rhombohedral BiSb$_3$SeTe$_5$ (R3m, no. 160), -1.5% uniaxial strain along [1-100] by PBE+D3(BJ) → energy relative to the unstrained cell 1.149 meV/atom, uniaxial stress, positive in tension -0.786 GPa
orthorhombic GeSi$_3$O$_8$ (Pmmm, no. 47), -0.5% uniaxial strain along [001] by CHGNet 0.3.0+D3(BJ) (machine-learned potential) → energy relative to the unstrained cell 0.302 meV/atom, uniaxial stress, positive in tension -2.313 GPa
orthorhombic PtAgCuNi (Pmmm, no. 47) by PBEsol (remark: doubtful: the average over energy may be far from the value at the Fermi level itself, and can even change the other way) → density of states within about 0.2 eV of the Fermi level 0.666 states/eV per atom
rhombohedral AuSbS$_2$ (R$\bar{3}$m, no. 166) by PET-OMat-S (machine-learned potential) → volume 21.0 Å³ per atom
WMoS2Se2 (P3m1), at 1.5 GPa by PBE0@PBE → theoretical smallest direct gap 2.561 eV; vs experiment: WMoS2Se2 (alloy, P63/mmc): optical gap 1.74 eV (nanostructure, UV-Vis absorbance)
rhombohedral In$_4$P$_2$AsBi (R3m, no. 160) by GFN1-xTB (tight binding) → bulk modulus 53 GPa
monoclinic Sn$_2$Mo$_2$N$_5$F$_5$ (Pm, no. 6), +1.5% shear strain between [001] and [010] by PBEsol (remark: doubtful: the cells may differ in a second way, such as a distortion that only some of them made, so their differences needn't come from the stated change) → mean distance to the nearest neighbour 1.918 Å, shortest distance from Sn to its first shell of neighbours 1.946 Å, longest distance from Sn to its first shell of neighbours 2.397 Å
hexagonal In$_2$TeSe (P$\bar{6}$m2, no. 187), +1.5% biaxial strain in the (0001) plane by r²SCAN+D3(BJ) → volume 33.5 Å³ per atom